Within PET-MAD-S 1.6 (machine-learned potential), wurtzite AlSb (space group P63mc) is found to have a volume of 30 Å³/atom. As measured, AlSb (F-43m) has a volume of 28.86 Å³/atom (diffraction). ordered PbS0.4Te0.6 (space group I4/mmm) was studied in PBEsol (remark: doubtful: the gap is so narrow that the bands may be inverted), where its hole mass (harmonic mean over directions) equals 0.121 m_e.